Simulation summary

Zr4SiC3 (P63/mmc), S_i defect
functional: DFT (r2SCAN)
Δμ_tot of the cell upon incorporation of a single S atom: 0.00 μB

Ag2GeTeS2 (Cmc21)
functional: r²SCAN+rVV10
volumetric mass density: 5.37 g/cc
E_hull (compound itself excluded from the hull): 46 meV per atom
cohesive energy per atom: 3.37 eV atom⁻¹

NaCl-type barium oxide
functional: hybrid DFT (HSE06)
E_f: -2.56 eV atom⁻¹
lab value: formation enthalpy -548 kJ/mol, or -2.84 eV/atom (quoted experimental value)

KPt6TlB2 (P6/mmm)
functional: r²SCAN+rVV10
B0: 162 GPa

Cu16Zn7NiSn8Se24S8 (P1)
functional: DFT (r2SCAN)
E_f: -0.48 eV atom⁻¹

YCr(BO3)2 (R-3)
functional: hybrid DFT (HSE06)
E_f: -2.85 eV atom⁻¹

Ca3CrZr4(AsO4)8 (I-42m)
functional: B3LYP
E_f: -2.24 eV atom⁻¹

Ag8Hf4NbO4(PO4)7 (P1)
functional: r²SCANh
computed bandgap: 3.54 eV

Re2Fe7 (C2/m)
functional: DFT (r2SCAN)
volumetric mass density: 11.52 g/cc
cohesive energy per atom: 5.23 eV atom⁻¹
electronic density of states at the Fermi level N(EF): 0.53 per eV per atom

SrGdCuSe3 (Pnma)
functional: r²SCAN+rVV10
magnetization M: 0.00 μB per atom

Hg3CdTe4(110) slab (P-43m)
functional: the study of adsorption in HSE06 (starting from r²SCAN+rVV10's structures)
remark: on one of two sides that nearly tie
hybrid-DFT (HSE06) adsorption energy for *S: 0.91 eV
ΔΔE_ads(O − S) from HSE06 hybrid DFT: 1.408 eV

Ag8PdIn7Te8Se8 (C2)
functional: r²SCAN+rVV10
volumetric mass density: 6.01 g/cc
E_hull (compound itself excluded from the hull): 66 meV per atom
cohesive energy per atom: 3.15 eV atom⁻¹